Computed values

cubic Laves phase YCo2 (Fd-3m) by PBEsol → atomic volume 14.6 A^3/atom [experiment: volume = 15.65 Å³/atom (diffraction)]
Fe9Al3O2 (P-3m1) by PBEsol → atomic volume 10.8 A^3/atom
In3Ga3Sb2As4 (P3m1) by LDA → atomic volume 26.6 A^3/atom
ordered Mg0.5Cd0.5Te (P1), Cm order with 58% unlike pairs by HSE06 → atomic volume 34.5 A^3/atom
Cu2Ag7 (P-31m), at 12 GPa by MACE-MPA-0 (machine-learned potential) → atomic volume 15.2 A^3/atom
ordered Au2Se0.5S0.5 (R-3m) by r2SCAN (remark: doubtful: it relaxed to a cell whose proportions differ from the given one's by over 8%) → atomic volume 19.3 A^3/atom
Nb12InAl3 (Pmmm), -0.75% uniaxial strain along [010] by SevenNet-l3i5 (machine-learned potential) → atomic volume 18.0 A^3/atom
Cd3BiCl3 (Pm) by r2SCAN+D4 (remark: doubtful: the cells may differ in a second way, such as a distortion that only some of them made, so their differences needn't come from the stated change) → atomic volume 31.6 A^3/atom